Simulation summary

CdO in R3m, #160 by PET-OMat-S+D3(BJ) (machine-learned potential) → volume 16.7 Å³ per atom [expt.: CdO (Fm-3m): volume 12.95 Å³/atom (diffraction)]
SnTi2MgSrO8 in Cm, #8 by rigid-ion Morse (force field) → bulk modulus 65 GPa
Al4N3P in P3m1, #156, at 12 GPa by PBEsol → volume 11.6 Å³ per atom
ScYK2Te4 in P2/m, #10 by PET-MAD-S 1.6+D3(BJ) (machine-learned potential) → shear modulus (Hill average) 21.60 GPa, Young's modulus (Hill average) 53.11 GPa, Poisson's ratio (Hill average) 0.229, longitudinal speed of sound in a polycrystal 3.693 km/s, transverse speed of sound in a polycrystal 2.188 km/s, elastic Debye temperature 224.4 K
GaHg2AgTe4 in I-42m, #121, on the lattice of AgCd2GaTe4 by HSEsol+SOC → calculated smallest direct gap 0.196 eV
ordered CdSiP1.5Sb0.5 in C2, #5 by MACE-MPA-0 (machine-learned potential) (remark: without LO-TO splitting) → top optical phonon 410 cm⁻¹
Y4SbS3 in Cmmm, #65 by r2SCAN → density of states within about 0.2 eV of the Fermi level 0.371 states/eV per atom
TiZnF6 in Fm-3m, #225 by r²SCAN+D3(BJ) → calculated smallest direct gap 4.722 eV
Li6PO5Br in F-43m, #216 by r2SCAN → volume 10.8 Å³ per atom
Na6K3As2P in Immm, #71 by HSE06 → longest distance from K to its first shell of neighbours 3.193 Å
Ca2LiNTe in P4/mmm, #123 by LAK → energy of formation -1.14 eV per atom
rocksaline MoMgN2, +0.8% biaxial strain in the (11-20) plane by PET-OMat-S (machine-learned potential) → energy relative to the unstrained cell 1.938 meV/atom, mean in-plane stress, positive in tension 3.914 GPa
InBi2AsTa4O16 in P1, #1 by r2SCAN → mean electronic relative permittivity 5.271, long-wavelength refractive index (mean over directions) 2.296
Cd2Cu in Fm-3m, #225 by HSE06 → calculated band gap 0.00 eV
MoTa3 in P4/nmm, #129 by EAM (force field) → volume 17.3 Å³ per atom
white tin (Sn) by r²SCAN-L → calculated band gap 0.00 eV [expt.: band gap 0 eV (a metal, no gap)]
ZnPd2Hf3 in P4mm, #99 by r²SCAN+D3(BJ) → density of states within about 0.2 eV of the Fermi level 0.749 states/eV per atom
HfPd in P21/m by SOGGA → density of states within about 0.4 eV of the Fermi level 0.717 states/eV per atom
Pb2ZnBeSb2As2 in P1, #1 by HSE06 → energy of formation -0.03 eV per atom
Zn3Se2Te in I-4m2, #119 by Stillinger-Weber (force field) → bulk modulus 74 GPa
SnAg2BaS4 in I222, #23, -3.6% uniaxial strain along [010] by r2SCAN → lowest optical phonon at the zone centre (negative if imaginary) 47.95 cm⁻¹
Al2GaP3 in Immm, #71 by HSE06 → volume 16.3 Å³ per atom
NiScLiSi in F-43m, #216 by mBJ → hole mass (harmonic mean over directions) 0.419 m_e
Li2O in Fm-3m by OFR2 → volume 7.9 Å³ per atom [expt.: volume 8.19 Å³/atom (diffraction)]